First-principles data

1. HgMn3S2Te2 (R3m), in the HgZn3S2Te2 lattice: PBEsol+DMFT long-time d-shell moment in the paramagnet (maximum over sites) 4.463 μB, maximum short-time (τ = 0) d-shell moment 4.511 μB
2. Ta3AlC2 (P63/mmc), +1.5% uniaxial strain along [1-100], other dimensions held: DFT-PBEsol near-Fermi-level density of states (DOS, window half-width ≈ 0.4 eV) 0.217 states/eV per atom, elastic strain energy 4.021 meV atom⁻¹, uniaxial normal stress (compression negative) 6.563 GPa
3. half-Heusler ScPdSb (F-43m): DFT-HSE06 calculated minimum direct band gap 1.444 eV
4. Ti2CSb (P63/mmc): DFT-r2SCAN near-Fermi-level density of states (DOS, window half-width ≈ 0.2 eV) 0.667 states/eV per atom
5. CaMg2S3 (Immm): MACE-MPA-0 (machine-learned potential) shear modulus (VRH average) 42.50 GPa, aggregate Young's modulus Y (VRH) 105.0 GPa, Poisson's ratio (Hill) 0.235, longitudinal acoustic velocity (polycrystalline average) 6.868 km/s, aggregate shear-wave velocity VS 4.043 km/s, Debye characteristic temperature from elastic data 494.1 K
6. CdSb2PbO6 (R3): DFT-PBEsol static dielectric constant 14.4
7. L12 Pt3Ag (Pm-3m), +1.6% uniaxial strain along [001]: HSEsol (remark: without LO-TO splitting) maximum zone-center phonon frequency (no LO-TO splitting) 211 cm-1
8. Ti4ZnCoN2 (Amm2), +1.2% biaxial strain parallel to (010): DFT-r2SCAN (remark: without LO-TO splitting) maximum zone-center phonon frequency (no LO-TO splitting) 611 cm-1
9. Ba2Rh4Ge2AsP (Amm2): DFT-r2SCAN formation energy -0.94 eV atom⁻¹
10. Rb2SnCl6 (P-3m1): DFT (LDA) mean atomic volume 26.0 Å³ per atom; vs lab value: Rb2SnCl6 (Fm-3m): volume = 28.94 Å³/atom (diffraction)
11. CdAuSn (F-43m): DFT-HSE06 formation energy -0.19 eV atom⁻¹
12. LaPdGe (I41md): r2SCAN+rVV10 near-Fermi-level density of states (DOS, window half-width ≈ 0.2 eV) 0.547 states/eV per atom
13. ScYN2 (P4/nmm): LMBJ calculated minimum direct band gap 0.982 eV
14. InAl3N3As (R3m), +1.5% biaxial strain parallel to (0001), zero out-of-plane strain: DFT (LDA) near-Fermi-level density of states (DOS, window half-width ≈ 0.2 eV) 0.147 states/eV per atom, elastic strain energy 4.789 meV atom⁻¹, average in-plane stress (σxx + σyy)/2 (tensile > 0) 3.581 GPa
15. In3AlAsSb3 (Cm): DFT-HSE06 formation energy -0.26 eV atom⁻¹
16. Ni2B (P63/mmc): rMS-RPBEl mean atomic volume 9.1 Å³ per atom; vs lab value: Ni2B (I4/mcm): volume = 8.82 Å³/atom (diffraction)
17. InBN2 (P-4m2), under an applied pressure of 1.5 GPa: DFT-PBEsol mean atomic volume 9.8 Å³ per atom
18. B2 LuZn (Pm-3m): mBEEF near-Fermi-level density of states (DOS, window half-width ≈ 0.2 eV) 0.732 states/eV per atom, average vF 4.750 10⁵ m/s
19. KAlSnO4 (I-4): PBEsol+D3(BJ) formation energy -2.10 eV atom⁻¹
20. Ag2BiAsO6 (C2): SevenNet-0 (machine-learned potential) mean atomic volume 14.6 Å³ per atom
21. CsCdSbCl6 (P312): r2SCAN+D3(BJ)-ATM (remark: doubtful) effective mass of electrons 1.40 m_0
22. LaBiAl2O6 (Imm2), +3% [100] uniaxial strain: RS-DDH+SOC calculated minimum direct band gap 4.902 eV
23. NaBiTe2 (R-3m): AM05 (remark: doubtful: it includes the strain energy of another functional's geometry) formation energy -0.52 eV atom⁻¹
24. CaCu2As2 (P-3m1): MACE-MPA-0 (machine-learned potential) formation energy -0.44 eV atom⁻¹